tetragonal ZnNaAs [P4/nmm]
functional: PBEsol
mass density: 4.529 g/cc
average nearest-neighbor distance: 2.727 Å
lattice constant a: 4.120 Å
c-axis length: 7.054 Å
⟨d_NN⟩ (As site, 4-fold coordination): 2.569 Å
experiment: a = 4.176, c = 7.088 Å (C38)

B1 calcium monoselenide
functional: LDA
direction-averaged hole mass m_h (harmonic mean): 0.357 m_e
Voigt–Reuss–Hill shear modulus: 37.58 GPa
E_Hill: 92.50 GPa
elastic constant C11: 132.7 GPa
elastic constant C12: 19.49 GPa

rock-salt rubidium fluoride [Fm-3m]
functional: PBE
theoretical electronic band gap: 5.51 eV
experiment: band gap 10.3 eV

CdZnSSe [R3m]
functional: PBEsol
V/N: 23.4 Å^3/atom

trigonal VTaGe [P3m1]
functional: PET-MAD-S 1.6 (machine-learned potential)
elastic constant C44: 73.94 GPa
Poisson's ratio (Hill): 0.368
polycrystalline longitudinal sound velocity: 4.696 km s⁻¹
polycrystalline shear wave velocity: 2.144 km s⁻¹
θ_D from elastic constants: 284.7 K

NaCl-type strontium monoselenide, (001) in-plane biaxial strain of -1.2%
functional: optB88-vdW
V/N: 30.1 Å^3/atom
experiment: unstrained SrSe (Fm-3m): volume 30.23 Å³/atom (diffraction)

hcp rhenium, (10-10) in-plane biaxial strain of +3%
functional: PBE
V/N: 15.5 Å^3/atom
experiment: unstrained Re (P63/mmc): volume 14.71 Å³/atom (diffraction)

tetragonal ZnMgTe2 [P-4m2], (001) in-plane biaxial strain of -1.5%
functional: LAK
strain energy E_s: 3.120 meV per atom
average in-plane stress (σ_xx + σ_yy)/2 (tensile > 0): -1.022 GPa